Calculated properties

rhombohedral Ge1 Sn1 Te2 [R3m, #160], temperature: 300
functional: Boltzmann equation in r2SCAN+rVV10
average κL at 300 K (BTE, r2SCAN): 1.80 W m-1 K-1
lattice contribution to the thermal conductivity along the least conducting axis at 300 K, calculated by solving the BTE with the r²SCAN functional: 1.45 W m-1 K-1
κL anisotropy (max/min) at 300 K from the r²SCAN phonon BTE: 1.36
r2SCAN Boltzmann-equation mean phonon linewidth relative to frequency at 300 K: 2.80 %
wave-like tunneling fraction of the lattice thermal conductivity at 300 K from the Boltzmann transport equation with r2SCAN: 7.00 %

monoclinic Ru1 Sb2 Te1 [P2_1/c, #14], temperature: 300, grain: 50
functional: Boltzmann equation in r2SCAN
average κL at 300 K (BTE, r2SCAN): 10.35 W m-1 K-1
lattice contribution to the thermal conductivity along the least conducting axis at 300 K, calculated by solving the BTE with the r²SCAN functional: 9.86 W m-1 K-1
κL anisotropy (max/min) at 300 K from the r²SCAN phonon BTE: 1.11
r2SCAN Boltzmann-equation mean phonon linewidth relative to frequency at 300 K: 0.30 %
wave-like tunneling fraction of the lattice thermal conductivity at 300 K from the Boltzmann transport equation with r2SCAN: 1.48 %
r2SCAN orientationally averaged lattice thermal conductivity κ_lat for 50 nm grains at 300 K: 3.3 W m-1 K-1
lab value: Ru1 Sb2 Te1 (alloy, Im-3): thermal conductivity = 2.8 W/(m K) (295 K, less the electrons' part, measured total less Wiedemann-Franz part)

chalcopyrite beryllium silicon nitride, temperature: 300, grain: 20
functional: Boltzmann equation in r2SCAN
average κL at 300 K (BTE, r2SCAN): 179.46 W m-1 K-1
lattice contribution to the thermal conductivity along the least conducting axis at 300 K, calculated by solving the BTE with the r²SCAN functional: 166.64 W m-1 K-1
κL anisotropy (max/min) at 300 K from the r²SCAN phonon BTE: 1.23
r2SCAN Boltzmann-equation mean phonon linewidth relative to frequency at 300 K: 0.15 %
wave-like tunneling fraction of the lattice thermal conductivity at 300 K from the Boltzmann transport equation with r2SCAN: 0.35 %
r2SCAN orientationally averaged lattice thermal conductivity κ_lat for 20 nm grains at 300 K: 26.5 W m-1 K-1

rhombohedral Ag3 Cd3 Ga11 Te20 [R3, #146], temperature: 300
functional: Boltzmann equation in r2SCAN+rVV10
average κL at 300 K (BTE, r2SCAN): 0.20 W m-1 K-1
lattice contribution to the thermal conductivity along the least conducting axis at 300 K, calculated by solving the BTE with the r²SCAN functional: 0.18 W m-1 K-1
κL anisotropy (max/min) at 300 K from the r²SCAN phonon BTE: 1.36
mean phonon Γ/ω (r2SCAN+vdW, 300 K): 7.2 %
wave-like tunneling fraction of the lattice thermal conductivity at 300 K from r2SCAN with van der Waals corrections: 67 %

cubic Al1 Be4 Ir1 [F-43m, #216], temperature: 300, grain: 20
functional: Boltzmann equation in r2SCAN+rVV10
average κL at 300 K (BTE, r2SCAN): 30.30 W m-1 K-1
lattice contribution to the thermal conductivity along the least conducting axis at 300 K, calculated by solving the BTE with the r²SCAN functional: 30.30 W m-1 K-1
κL anisotropy (max/min) at 300 K from the r²SCAN phonon BTE: 1.00
r2SCAN Boltzmann-equation mean phonon linewidth relative to frequency at 300 K: 0.60 %
wave-like tunneling fraction of the lattice thermal conductivity at 300 K from the Boltzmann transport equation with r2SCAN: 0.98 %
direction-averaged lattice thermal conductivity κL for 20 nm grains at 300 K from dispersion-corrected r2SCAN: 8.3 W m-1 K-1

tetragonal Al1 Mg2 N4 V1 [I-4, #82], temperature: 300
functional: Boltzmann equation in r2SCAN+rVV10
average κL at 300 K (BTE, r2SCAN): 62.68 W m-1 K-1
κ_lat along the lowest-conductivity axis (T = 300 K, r2SCAN+rVV10): 61.9 W m-1 K-1
κL anisotropy (max/min) at 300 K from the r²SCAN phonon BTE: 1.04
r2SCAN Boltzmann-equation mean phonon linewidth relative to frequency at 300 K: 0.37 %
wave-like tunneling fraction of the lattice thermal conductivity at 300 K from the Boltzmann transport equation with r2SCAN: 0.26 %

triclinic Al4 Ba3 O9 [P-1, #2], temperature: 300
functional: Boltzmann equation in r2SCAN
average κL at 300 K (BTE, r2SCAN): 2.62 W m-1 K-1
lattice contribution to the thermal conductivity along the least conducting axis at 300 K, calculated by solving the BTE with the r²SCAN functional: 2.29 W m-1 K-1
κL anisotropy (max/min) at 300 K from the r²SCAN phonon BTE: 1.31
mode-averaged phonon linewidth normalized by frequency at 300 K with the r2SCAN meta-GGA: 2.0 %
wave-like tunneling fraction of the lattice thermal conductivity at 300 K from the Boltzmann transport equation with r2SCAN: 15.00 %

tetragonal Pd1 Pt3 Se4 [P4_2/m, #84], temperature: 300
functional: Boltzmann equation in r2SCAN
average κL at 300 K (BTE, r2SCAN): 13.66 W m-1 K-1
lattice contribution to the thermal conductivity along the least conducting axis at 300 K, calculated by solving the BTE with the r²SCAN functional: 11.90 W m-1 K-1
κL anisotropy (max/min) at 300 K from the r²SCAN phonon BTE: 1.22
mode-averaged phonon linewidth normalized by frequency at 300 K with the r2SCAN meta-GGA: 0.4 %
wave-like tunneling fraction of the lattice thermal conductivity at 300 K from the Boltzmann transport equation with r2SCAN: 0.82 %

ZnRh2O4 [Fd-3m], temperature: 300
functional: Boltzmann equation in r2SCAN
average κL at 300 K (BTE, r2SCAN): 52.51 W m-1 K-1
lattice contribution to the thermal conductivity along the least conducting axis at 300 K, calculated by solving the BTE with the r²SCAN functional: 52.51 W m-1 K-1
κL anisotropy (max/min) at 300 K from the r²SCAN phonon BTE: 1.00
r2SCAN Boltzmann-equation mean phonon linewidth relative to frequency at 300 K: 0.30 %
wave-like tunneling fraction of the lattice thermal conductivity at 300 K from the Boltzmann transport equation with r2SCAN: 1.00 %

monoclinic F1 O3 Pb1 Ta1 [P2_1/c, #14], temperature: 300
functional: Boltzmann equation in r2SCAN
average κL at 300 K (BTE, r2SCAN): 0.87 W m-1 K-1
lattice contribution to the thermal conductivity along the least conducting axis at 300 K, calculated by solving the BTE with the r²SCAN functional: 0.78 W m-1 K-1
κL anisotropy (max/min) at 300 K from the r²SCAN phonon BTE: 1.20
mode-averaged phonon linewidth normalized by frequency at 300 K with the r2SCAN meta-GGA: 4.9 %
r2SCAN coherence fraction κC/(κP + κC) at 300 K: 53 %

tetragonal Cu1 Hg1 In1 Te4 Zn1 [I-4, #82], temperature: 300
functional: Boltzmann equation in r2SCAN
average κL at 300 K (BTE, r2SCAN): 2.45 W m-1 K-1
lattice contribution to the thermal conductivity along the least conducting axis at 300 K, calculated by solving the BTE with the r²SCAN functional: 2.24 W m-1 K-1
κL anisotropy (max/min) at 300 K from the r²SCAN phonon BTE: 1.14
r2SCAN Boltzmann-equation mean phonon linewidth relative to frequency at 300 K: 2.08 %
wave-like tunneling fraction of the lattice thermal conductivity at 300 K from the Boltzmann transport equation with r2SCAN: 3.25 %

tetragonal Ag1 Cu2 Ta1 Te4 [P-42m, #111], temperature: 300
functional: Boltzmann equation in r2SCAN
average κL at 300 K (BTE, r2SCAN): 3.40 W m-1 K-1
lattice contribution to the thermal conductivity along the least conducting axis at 300 K, calculated by solving the BTE with the r²SCAN functional: 2.48 W m-1 K-1
κL anisotropy (max/min) at 300 K from the r²SCAN phonon BTE: 1.56
r2SCAN Boltzmann-equation mean phonon linewidth relative to frequency at 300 K: 1.55 %
wave-like tunneling fraction of the lattice thermal conductivity at 300 K from the Boltzmann transport equation with r2SCAN: 1.28 %

RaIn4Se7 [Pc], temperature: 300
functional: Boltzmann equation in r2SCAN
average κL at 300 K (BTE, r2SCAN): 0.27 W m-1 K-1
lattice contribution to the thermal conductivity along the least conducting axis at 300 K, calculated by solving the BTE with the r²SCAN functional: 0.22 W m-1 K-1
κL anisotropy (max/min) at 300 K from the r²SCAN phonon BTE: 1.44
mode-averaged phonon linewidth normalized by frequency at 300 K with the r2SCAN meta-GGA: 5.2 %
r2SCAN coherence fraction κC/(κP + κC) at 300 K: 49 %

tetragonal Ag2 Cu1 Ta1 Te4 [P-42m, #111], temperature: 300
functional: Boltzmann equation in r2SCAN
average κL at 300 K (BTE, r2SCAN): 2.67 W m-1 K-1
lattice contribution to the thermal conductivity along the least conducting axis at 300 K, calculated by solving the BTE with the r²SCAN functional: 2.39 W m-1 K-1
κL anisotropy (max/min) at 300 K from the r²SCAN phonon BTE: 1.35
r2SCAN Boltzmann-equation mean phonon linewidth relative to frequency at 300 K: 2.43 %
wave-like tunneling fraction of the lattice thermal conductivity at 300 K from the Boltzmann transport equation with r2SCAN: 1.48 %

monoclinic In3 Li3 Ni4 Pb1 Ti1 Zr3 [Cm, #8], temperature: 300
functional: Boltzmann equation in r2SCAN
average κL at 300 K (BTE, r2SCAN): 4.81 W m-1 K-1
lattice contribution to the thermal conductivity along the least conducting axis at 300 K, calculated by solving the BTE with the r²SCAN functional: 4.41 W m-1 K-1
κL anisotropy (max/min) at 300 K from the r²SCAN phonon BTE: 1.19
r2SCAN Boltzmann-equation mean phonon linewidth relative to frequency at 300 K: 0.86 %
wave-like tunneling fraction of the lattice thermal conductivity at 300 K from the Boltzmann transport equation with r2SCAN: 3.38 %

monoclinic ruthenium tetraphosphide [C2/c, #15], temperature: 300
functional: Boltzmann equation in r2SCAN
average κL at 300 K (BTE, r2SCAN): 17.49 W m-1 K-1
lattice contribution to the thermal conductivity along the least conducting axis at 300 K, calculated by solving the BTE with the r²SCAN functional: 16.93 W m-1 K-1
κL anisotropy (max/min) at 300 K from the r²SCAN phonon BTE: 1.06
r2SCAN Boltzmann-equation mean phonon linewidth relative to frequency at 300 K: 0.45 %
wave-like tunneling fraction of the lattice thermal conductivity at 300 K from the Boltzmann transport equation with r2SCAN: 3.48 %

α-alumina [R-3c, #167], temperature: 300, grain: 20
functional: Boltzmann equation in r2SCAN
average κL at 300 K (BTE, r2SCAN): 36.44 W m-1 K-1
lattice contribution to the thermal conductivity along the least conducting axis at 300 K, calculated by solving the BTE with the r²SCAN functional: 35.30 W m-1 K-1
κL anisotropy (max/min) at 300 K from the r²SCAN phonon BTE: 1.10
r2SCAN Boltzmann-equation mean phonon linewidth relative to frequency at 300 K: 0.72 %
wave-like tunneling fraction of the lattice thermal conductivity at 300 K from the Boltzmann transport equation with r2SCAN: 1.68 %
r2SCAN orientationally averaged lattice thermal conductivity κ_lat for 20 nm grains at 300 K: 12.8 W m-1 K-1
lab value: thermal conductivity = 29 W/(m K) (density 3800 kg/m3)

tetragonal As1 Ge1 K1 Mg3 [P4/nmm, #129], temperature: 300
functional: Boltzmann equation in r2SCAN
average κL at 300 K (BTE, r2SCAN): 4.57 W m-1 K-1
lowest directional κL at 300 K (r2SCAN): 1.52 W m-1 K-1
lattice thermal conductivity anisotropy κ_max/κ_min at 300 K (r2SCAN): 4
mode-averaged phonon linewidth normalized by frequency at 300 K with the r2SCAN meta-GGA: 1.3 %
wave-like tunneling fraction of the lattice thermal conductivity at 300 K from the Boltzmann transport equation with r2SCAN: 4.54 %

rhombohedral B2 Ga1 La1 O6 [R-3, #148], temperature: 300
functional: Boltzmann equation in r2SCAN
average κL at 300 K (BTE, r2SCAN): 4.14 W m-1 K-1
lowest directional κL at 300 K (r2SCAN): 3.30 W m-1 K-1
κL anisotropy (max/min) at 300 K from the r²SCAN phonon BTE: 1.38
r2SCAN Boltzmann-equation mean phonon linewidth relative to frequency at 300 K: 3.18 %
wave-like tunneling fraction of the lattice thermal conductivity at 300 K from the Boltzmann transport equation with r2SCAN: 9.52 %

rhombohedral Al4 Bi1 Sb3 [R3m, #160], temperature: 300
functional: Boltzmann equation in r2SCAN
average κL at 300 K (BTE, r2SCAN): 28.10 W m-1 K-1
lowest directional κL at 300 K (r2SCAN): 17.82 W m-1 K-1
lattice thermal conductivity anisotropy κ_max/κ_min at 300 K (r2SCAN): 1.9
mode-averaged phonon linewidth normalized by frequency at 300 K with the r2SCAN meta-GGA: 0.2 %
wave-like tunneling fraction of the lattice thermal conductivity at 300 K from the Boltzmann transport equation with r2SCAN: 0.57 %

cubic Cu3 Po4 Ta1 [P-43m, #215], temperature: 300
functional: Boltzmann equation in r2SCAN
average κL at 300 K (BTE, r2SCAN): 3.06 W m-1 K-1
lattice contribution to the thermal conductivity along the least conducting axis at 300 K, calculated by solving the BTE with the r²SCAN functional: 3.06 W m-1 K-1
κL anisotropy (max/min) at 300 K from the r²SCAN phonon BTE: 1.00
r2SCAN Boltzmann-equation mean phonon linewidth relative to frequency at 300 K: 1.15 %
wave-like tunneling fraction of the lattice thermal conductivity at 300 K from the Boltzmann transport equation with r2SCAN: 1.35 %

trirutile-type Al2TeO6, temperature: 300
functional: Boltzmann equation in r2SCAN
average κL at 300 K (BTE, r2SCAN): 32.69 W m-1 K-1
lattice contribution to the thermal conductivity along the least conducting axis at 300 K, calculated by solving the BTE with the r²SCAN functional: 31.03 W m-1 K-1
κL anisotropy (max/min) at 300 K from the r²SCAN phonon BTE: 1.16
r2SCAN Boltzmann-equation mean phonon linewidth relative to frequency at 300 K: 0.61 %
wave-like tunneling fraction of the lattice thermal conductivity at 300 K from the Boltzmann transport equation with r2SCAN: 1.21 %

HgCdTe2 [P3m1]
functional: Boltzmann equation in r2SCAN
average κL at 300 K (BTE, r2SCAN): 1.15 W m-1 K-1
lattice contribution to the thermal conductivity along the least conducting axis at 300 K, calculated by solving the BTE with the r²SCAN functional: 1.09 W m-1 K-1
κL anisotropy (max/min) at 300 K from the r²SCAN phonon BTE: 1.10
r2SCAN Boltzmann-equation mean phonon linewidth relative to frequency at 300 K: 5.70 %
wave-like tunneling fraction of the lattice thermal conductivity at 300 K from the Boltzmann transport equation with r2SCAN: 6.00 %

rhombohedral B2 Mg1 O6 Zr1 [R-3, #148], temperature: 300
functional: Boltzmann equation in r2SCAN
average κL at 300 K (BTE, r2SCAN): 9.06 W m-1 K-1
lattice contribution to the thermal conductivity along the least conducting axis at 300 K, calculated by solving the BTE with the r²SCAN functional: 7.72 W m-1 K-1
κL anisotropy (max/min) at 300 K from the r²SCAN phonon BTE: 1.26
r2SCAN Boltzmann-equation mean phonon linewidth relative to frequency at 300 K: 1.30 %
wave-like tunneling fraction of the lattice thermal conductivity at 300 K from the Boltzmann transport equation with r2SCAN: 3.00 %

AgCuWTe4 [I222], temperature: 300
functional: Boltzmann equation in r2SCAN+rVV10
average κL at 300 K (BTE, r2SCAN): 2.09 W m-1 K-1
lattice contribution to the thermal conductivity along the least conducting axis at 300 K, calculated by solving the BTE with the r²SCAN functional: 0.86 W m-1 K-1
κL anisotropy (max/min) at 300 K from the r²SCAN phonon BTE: 3.42
r2SCAN Boltzmann-equation mean phonon linewidth relative to frequency at 300 K: 1.56 %
wave-like tunneling fraction of the lattice thermal conductivity at 300 K from the Boltzmann transport equation with r2SCAN: 1.77 %

rhombohedral Cd1 Mg3 S4 [R-3m, #166], temperature: 300
functional: Boltzmann equation in r2SCAN+rVV10
average κL at 300 K (BTE, r2SCAN): 3.88 W m-1 K-1
κ_lat along the lowest-conductivity axis (T = 300 K, r2SCAN+rVV10): 2.93 W m-1 K-1
lattice thermal conductivity anisotropy κ_max/κ_min at 300 K (dispersion-corrected r2SCAN): 1.5
mean phonon Γ/ω (r2SCAN+vdW, 300 K): 2.6 %
wave-like tunneling fraction of the lattice thermal conductivity at 300 K from the Boltzmann transport equation with r2SCAN: 12.71 %

orthorhombic Ga2 Ge1 N4 Zn1 [Pmn2_1, #31], temperature: 300
functional: Boltzmann equation in r2SCAN
average κL at 300 K (BTE, r2SCAN): 91.39 W m-1 K-1
lowest directional κL at 300 K (r2SCAN): 89.0 W m-1 K-1
κL anisotropy (max/min) at 300 K from the r²SCAN phonon BTE: 1.06
r2SCAN Boltzmann-equation mean phonon linewidth relative to frequency at 300 K: 0.45 %
wave-like tunneling fraction of the lattice thermal conductivity at 300 K from the Boltzmann transport equation with r2SCAN: 0.26 %

tetragonal Ag1 Al2 Cu1 Se4 [I-42m, #121]
functional: Boltzmann equation in r2SCAN
average κL at 300 K (BTE, r2SCAN): 2.26 W m-1 K-1
lattice contribution to the thermal conductivity along the least conducting axis at 300 K, calculated by solving the BTE with the r²SCAN functional: 1.64 W m-1 K-1
κL anisotropy (max/min) at 300 K from the r²SCAN phonon BTE: 1.57
r2SCAN Boltzmann-equation mean phonon linewidth relative to frequency at 300 K: 3.10 %
wave-like tunneling fraction of the lattice thermal conductivity at 300 K from the Boltzmann transport equation with r2SCAN: 5.00 %

monoclinic O8 Pb1 Pd3 [Pm, #6], temperature: 300
functional: Boltzmann equation in r2SCAN
average κL at 300 K (BTE, r2SCAN): 17.90 W m-1 K-1
lowest directional κL at 300 K (r2SCAN): 1.41 W m-1 K-1
lattice thermal conductivity anisotropy κ_max/κ_min at 300 K (r2SCAN): 30.2
mode-averaged phonon linewidth normalized by frequency at 300 K with the r2SCAN meta-GGA: 0.7 %
wave-like tunneling fraction of the lattice thermal conductivity at 300 K from the Boltzmann transport equation with r2SCAN: 1.78 %

hexagonal Mo1 Te8 W3 [P6_3/mmc, #194], temperature: 300
functional: Boltzmann equation in r2SCAN+rVV10
remark: relaxed again to a c axis 6% shorter than its try's
average κL at 300 K (BTE, r2SCAN): 14.77 W m-1 K-1
lattice contribution to the thermal conductivity along the least conducting axis at 300 K, calculated by solving the BTE with the r²SCAN functional: 2.52 W m-1 K-1
κL anisotropy (max/min) at 300 K from the r²SCAN phonon BTE: 8.29
r2SCAN Boltzmann-equation mean phonon linewidth relative to frequency at 300 K: 0.40 %
wave-like tunneling fraction of the lattice thermal conductivity at 300 K from the Boltzmann transport equation with r2SCAN: 1.00 %

tetragonal Ag2 Si1 Te4 Zn1 [I-42m, #121], temperature: 300
functional: Boltzmann equation in r2SCAN
average κL at 300 K (BTE, r2SCAN): 1.40 W m-1 K-1
lattice contribution to the thermal conductivity along the least conducting axis at 300 K, calculated by solving the BTE with the r²SCAN functional: 1.06 W m-1 K-1
κL anisotropy (max/min) at 300 K from the r²SCAN phonon BTE: 1.48
r2SCAN Boltzmann-equation mean phonon linewidth relative to frequency at 300 K: 3.80 %
wave-like tunneling fraction of the lattice thermal conductivity at 300 K from the Boltzmann transport equation with r2SCAN: 7.38 %

Ba2AuP [Fm-3m], temperature: 300
functional: Boltzmann equation in r2SCAN+rVV10
average κL at 300 K (BTE, r2SCAN): 1.27 W m-1 K-1
lattice contribution to the thermal conductivity along the least conducting axis at 300 K, calculated by solving the BTE with the r²SCAN functional: 1.27 W m-1 K-1
κL anisotropy (max/min) at 300 K from the r²SCAN phonon BTE: 1.00
r2SCAN Boltzmann-equation mean phonon linewidth relative to frequency at 300 K: 3.49 %
wave-like tunneling fraction of the lattice thermal conductivity at 300 K from the Boltzmann transport equation with r2SCAN: 7.76 %